hexagonal La₂O₂S, +1.2% biaxial strain in the (11-20) plane by PET-OMat-S (machine-learned potential) -> V/N 20 A^3/atom [expt.: unstrained La2O2S (P-3m1): volume 19.70 Å³/atom (diffraction)]
ordered AlAs₀.₅Sb₀.₅ [R3m], +2% uniaxial strain along [11-20] by DFT (PBEsol) -> V/N 26 A^3/atom